Computed values

Q: What does vdW-DF3-opt2 give for CsLiHgF6 (P-31c)?
A: The mean density of states in a window of roughly ±0.4 eV centred on EF is 0.602 states/eV per atom.

Task: estimate the hybrid DFT (HSE06) result for KHg4Bi3 (P4/mmm) (-4.5% biaxial strain in the (001) plane) (remark: doubtful).
Answer: mean density of states in a window of roughly ±0.2 eV centred on EF 0.346 states/eV per atom

Q: What does PET-OMAD-S (machine-learned potential) give for Pb3Zn2S2Te3 (Cm)?
A: The formation enthalpy is -0.3 eV/atom.

Task: estimate the hybrid DFT (HSE06) result for Zn3P2O8 (P-1).
Answer: distance from phosphorus to the furthest atom in its first coordination sphere 1.551 Å

Task: estimate the PBE+U result for TiVO3 (R3c).
Answer: formation enthalpy -3.0 eV/atom

Task: estimate the DFT (r2SCAN) result for SrCaMg2Cu4 (P4/mmm) (+2% uniaxial strain along [100], other dimensions held).
Answer: nearest-neighbor distance averaged over all atoms 2.735 Å, smallest first-neighbour distance of copper 2.457 Å and distance from copper to the furthest atom in its first coordination sphere 2.776 Å

Task: estimate the non-SCC DFTB+LJ (tight binding) result for C4H12Si (Pnma) (at 4 GPa) (remark: doubtful).
Answer: harmonic mean of the directional hole effective masses 8.776 m_0

Task: estimate the DFT (LDA) result for NiIn4Ag (P4/mmm) (+1.5% biaxial strain in the (001) plane).
Answer: mean density of states in a window of roughly ±0.2 eV centred on EF 0.417 states/eV per atom

Task: estimate the GW (G0W0@r²SCAN) result for KAlTe2 (P42/m).
Answer: calculated lowest direct bandgap 4.186 eV

Q: What does DFT (LDA) give for ordered TaW0.5Mo0.5N2 (P3m1) (at 4 GPa)?
A: The mean density of states in a window of roughly ±0.2 eV centred on EF is 0.289 states/eV per atom.

Task: estimate the GW (G0W0@r²SCAN) result for Cs2SiF6 (Fm-3m).
Answer: calculated lowest direct bandgap 11.18 eV

Measurements on unstrained NbS3 (P-1) find a band gap of 1.0 eV (photoconduction edge).
Q: What does DFT (PBEsol) give for triclinic niobium trisulphide (-1.6% biaxial strain in the (001) plane)?
A: The calculated band gap Eg is 0.2 eV.